r2SCAN+rVV10 gives phenacite (beryllium silicate) a lowest optical phonon frequency at Γ of 160 1/cm and a wavenumber of the highest vibrational mode at the Brillouin zone center with TO–LO splitting of 1127 1/cm.
r²SCAN predicts that Mg2NCl in R-3m has a net magnetization of 0.00 μ_B/atom.
AFQMC on the volume (with the RPA's size correction) gives LiAgF2 in R-3m a bulk modulus K calculated with AFQMC of 56.3 GPa, a V_AFQMC of 12.17 Å³ per atom and a volume correction ΔV/V from AFQMC of 2.7 %.
HSE predicts that LiAlTe2 in I-42d has a calculated direct band gap of 3.13 eV and a calculated electronic band gap Eg with SOC included of 2.88 eV.
r²SCAN gives Ca3As2P(10-12) surface in P-62m a surface energy σ of 0.95 J/m2.
r²SCAN gives Al2CS(110) surface in I-42d a surface energy σ of 1.63 J/m2.
r²SCAN predicts that scheelite-type potassium pertechnetate(001) surface has a surface energy σ of 0.20 J/m2.
r²SCAN predicts that tetrarooseveltite (bismuth(III) arsenate) has a volume per atom of 12.7 Å³ per atom. When BiAsO4 (I41/a) is measured, the volume is 12.58 Å³/atom (diffraction).
r²SCAN gives Cs3AuSn4(010) surface in Pmmn a surface energy σ of 0.18 J/m2.
r²SCAN predicts that Mn3Pd5 in Cmmm has a D_calc of 9.75 g/cm³, an energy above the convex hull of competing phases of 2 meV per atom, an atomization energy per atom of 4.25 eV/atom and a DOS at EF of 0.29 per eV per atom.
HSE06+D3 gives AgZnInSe3 in Cm a Heyd–Scuseria–Ernzerhof (HSE06) bulk modulus B of 60 GPa, a G_HSE06 of 18 GPa, a Young's modulus calculated with HSE06 of 49 GPa, a vm of 1.981 km/s and a modulus of rigidity for the most compliant shear plane and direction of 9.3 GPa.
r²SCAN predicts that Ca2AgZn3 in Cm has an incompressibility of 52 GPa.
r2SCAN+rVV10 predicts that ordered Ge0.125Si0.875 in P-43m has an incompressibility of 96 GPa.
r²SCAN predicts that ZnGa2S4 in P-42m has an incompressibility of 58 GPa.
r²SCAN gives Ba2InGaO5 in Imma a D_calc of 6.33 g/cm³, an energy above the convex hull of competing phases of -27 meV per atom and an atomization energy per atom of 5.09 eV/atom.
r²SCAN predicts that the (10-12) surface of Hf3Nb2Ga3 in P63/mcm has a surface energy σ of 2.27 J/m2.
revTPSS predicts that CrNi4 in I4/m has a maximum local magnetic moment of 0.95 μB, a Js of 0.00 T, a magnitude of the spin polarisation of the Fermi-level density of states of 0.00 % and an energy of the lowest non-ferromagnetic order relative to the ferromagnetic state of -8.9 meV per magnetic atom.
r²SCAN predicts that Y2SiTe in I41/amd has a net magnetization of 0.00 μ_B/atom.
HSE predicts that α-TeO2 in P41212 has a calculated direct band gap of 4.26 eV. Experimentally, it has a smallest direct gap of 3.79 eV (alpha-TeO2 (paratellurite), powder, diffuse reflectance spectroscopy).
PBEsol, quasi-harmonic to first order predicts that Y3FeAl3Si2 in P-62m has a direction-averaged linear CTE at room temperature from PBEsol of 10.0 ppm/K, a DFT-PBEsol average linear TEC in the range 300–1000 K of 10.7 ppm/K, a mode-averaged Grüneisen parameter at room temperature calculated with the PBEsol functional of 1.41 and a PBEsol thermal pressure coefficient at room temperature of 2.89 MPa/K.
r2SCAN+U predicts that Li5Ni2CoMn2O10 in P1 has a calculated direct band gap of 1.82 eV.
r²SCAN predicts that potassium tetrachloroplumbate(II) in Pbam has a shear modulus μ of 8 GPa and an elastic modulus (E) of 22 GPa.
r²SCAN predicts that Co4SnS8 in F-43m has a shear modulus μ of 40 GPa and an elastic modulus (E) of 104 GPa.
r²SCAN gives wurtz-stannite Cu2CdSiSe4 a net magnetization of 0.00 μ_B/atom.